1. Ca1 Cs5 P3 Sr1 [I-4m2, tetragonal]: PET-OMat-S+D3(BJ) (machine-learned potential) Voigt–Reuss–Hill shear modulus 11.06 GPa, VRH Young's modulus 28.24 GPa, elastic constant C11 34.48 GPa, elastic constant C12 19.97 GPa, elastic constant C13 11.38 GPa, elastic constant C33 36.28 GPa
2. Mo1 Se4 Ta1, 2D form, uniaxial strain εyy = +2%, y in-plane and ⊥ shortest lattice vector: PBEsol density of states within about 0.2 eV of the Fermi energy 0.596 states/eV per atom, energy relative to the unstrained structure 3.250 meV/atom, uniaxial membrane stress (negative in compression) 1.837 N/m
3. alpha-Zr [P63/mmc]: PBE mean atomic volume 23 A^3/atom [measured: volume = 23.28 Å³/atom (diffraction)]
4. C5 Ge3 Si6 Sn2 [P3m1, trigonal]: r2SCAN (remark: doubtful: it includes the strain energy of another functional's geometry) enthalpy of formation 0.3 eV per atom
5. ordered In1.5Ga0.5O3 [R3, rhombohedral]: LDA (remark: doubtful: it includes the strain energy of another functional's geometry) enthalpy of formation -1.9 eV per atom
6. rubidium hexafluoroarsenate (RbAsF6) [R-3, rhombohedral]: r2SCAN (remark: doubtful: two programs disagree under PBEsol) mean atomic volume 15 A^3/atom
7. ordered Mg0.75Zn0.25O [P4/mmm, tetragonal]: optB88-vdW Voigt–Reuss–Hill shear modulus 110.5 GPa, VRH Young's modulus 267.3 GPa, total energy with respect to the R-3m structure -2.77 meV/atom, Poisson's ratio νH in the Hill approximation 0.209, polycrystalline longitudinal sound velocity 8.351 km/s
8. Sn2SSe3 [Pm], +2.4% uniaxial strain along [001], other dimensions held: PET-OMAD-S+D3(BJ) (machine-learned potential) energy relative to the unstrained structure 4.478 meV/atom, uniaxial stress (tension positive) 2.544 GPa
9. YIn2GaO6 [R3]: PBE Voigt–Reuss–Hill shear modulus 57.87 GPa, VRH Young's modulus 153.5 GPa, elastic constant C11 259.1 GPa, elastic constant C12 137.8 GPa, elastic constant C13 90.35 GPa
10. Sr2MgWO6 [P4/mbm]: PBEsol enthalpy of formation -2.7 eV per atom
11. yttrium oxide (Y2O3) [C2/m, monoclinic], pressurized to 2 GPa: optB88-vdW (remark: doubtful: it includes the strain energy of another functional's geometry) enthalpy difference with respect to the R-3c structure -10.96 meV/atom
12. W2MoO9 [Cmmm]: vdW-DF2 (remark: doubtful: it includes the strain energy of another functional's geometry) enthalpy of formation -2.3 eV per atom